When L12 Fe3Pt (Pm-3m) is calculated with r2SCAN0, the mean atomic volume is 13.4 Å^3/atom. Experimentally, Fe3Pt (Pm-3m) has a volume of 12.97 Å³/atom (diffraction).
When cubic double perovskite Ba2YTaO6 is calculated with revPBE+D3, the mean atomic volume is 15.2 Å^3/atom.
We ran r2SCAN+D4 on InSb2Se4Br (C2/m) and found that its mean atomic volume is 28.0 Å^3/atom. In the lab, it shows a volume of 27.35 Å³/atom (293 K, diffraction).
When zinc-blende BeS (F-43m) is calculated with OFR2, the mean atomic volume is 14.4 Å^3/atom.